Simulation summary

Task: estimate the DFT-r2SCAN result for a (102)-oriented surface of tetragonal SrCuSF (No. 129) (CuF-terminated, with SrS beneath).
Answer: surface energy 0.6 J/m²

Q: What does DFT-r2SCAN give for Cl on S's site next to a vacancy of S in zinc-blende ZnS (F-43m) (remark: the host may rearrange around Cl_S–v_S(0))?
A: The binding energy (positive if they attract) (Cl_S(+1) + v_S(-1) → Cl_S–v_S(0)) is 0.74 eV.

Task: estimate the DFT-r2SCAN result for a neutral missing carbon atom in orthorhombic V₃GeC (No. 63) (under carbon-rich conditions).
Answer: formation energy 1.9 eV

Task: estimate the DFT-HSE06 result for monoclinic MnW₂Cl₁₀ (No. 15).
Answer: computed layer band gap 0.75 eV

Task: estimate the DFT-HSE06 result for a complex of a boron-for-silicon substitution and a hafnium-for-silicon substitution in alpha-quartz silica (No. 154).
Answer: binding energy (positive if they attract) (Fermi level at mid-gap) 0.27 eV, binding energy (positive if they attract) (Fermi level at the conduction band's bottom) 0.27 eV and binding energy (positive if they attract) (between neutral defects) 0.44 eV

Task: estimate the r2SCAN on a learned potential's paths result for fluorine vacancy migration in tetragonal magnesium fluoride (No. 141) (ion charge: -1, path: the easiest).
Answer: migration barrier 0.19 eV

Task: estimate the r2SCAN with HSE06 band edges result for a silicon-for-hafnium substitution in monoclinic hafnia.
Answer: emission width at 300 K (hole capture at charge -1) 0.83 eV

Task: estimate the PBE0 result for a complex of an aluminum-for-zirconium substitution and a titanium-for-hafnium substitution in monoclinic HZO (No. 7) (modeled as an ordered alloy).
Answer: binding energy (positive if they attract) (Al_Zr(0) + Ti_Hf(0) → Al_Zr–Ti_Hf(0)) 0.18 eV, binding energy (positive if they attract) (Al_Zr(-1) + Ti_Hf(0) → Al_Zr–Ti_Hf(-1)) 0.24 eV, binding energy (positive if they attract) (Al_Zr(-1) + Ti_Hf(-1) → Al_Zr–Ti_Hf(-2)) -0.02 eV and binding energy (positive if they attract) (Al_Zr(-1) + Ti_Hf(-2) → Al_Zr–Ti_Hf(-3)) -0.13 eV

Task: estimate the r2SCAN+rVV10 result for orthorhombic Ba₃NbP₃O (No. 62).
Answer: energy above hull 0.0 meV/atom, cohesive energy 5.05 eV/atom and density 4.24 g/cm³

Task: estimate the DFT-HSE06 result for a (0001)-oriented surface of rhombohedral gallium(II) sulfide (No. 166) (S-terminated, with Ga beneath, from the bulk band edges).
Answer: ionization potential 6.1 eV
Measurements on GaS (P63/mmc) find an ionisation energy of 6.5 eV (ultraviolet photoemission in ultrahigh vacuum).

Q: What does r2SCAN with HSE06 band edges give for a missing antimony atom in monoclinic La₃SbO₃ (No. 12)?
A: The emission width at 300 K (electron capture at charge +2) is 0.29 eV.

Task: estimate the r2SCAN+rVV10 with HSE06 band edges result for a tellurium antisite on the selenium site in monoclinic Ba₂GeTe₂Se₂ (No. 11).
Answer: unpaired electrons (charge +1) 1 and unpaired electrons (charge 0) 0.00

Task: estimate the r2SCAN+rVV10 result for a (0001)-oriented surface of trigonal AgScP₂S₆ (No. 163) (terminated by 3 S, with P beneath).
Answer: surface energy 0.1 J/m²

Task: estimate the DFT-HSE06 result for interstitial carbon diffusion in zinc-blende ZnTe (doubly negative).
Answer: migration barrier (in all three dimensions) 1.00 eV

Task: estimate the DFT-r2SCAN result for a (100)-oriented surface of fcc gold (Au-terminated, with Au beneath).
Answer: outer atoms move out from slab middle (Au) -0.04 Å

Task: estimate the r2SCAN with HSE06 band edges result for a sulfur antisite on the zinc site in tetragonal Zn₂SeS (No. 115) (defect formation energy minimized over growth conditions).
Answer: formation energy with Fermi level at valence band top (charge +2) 1.97 eV, formation energy with Fermi level at valence band top (charge +1) 1.98 eV, formation energy with Fermi level at valence band top (charge 0) 2.45 eV, formation energy with Fermi level at valence band top (charge -1) 4.14 eV and formation energy with Fermi level at valence band top (charge -2) 5.95 eV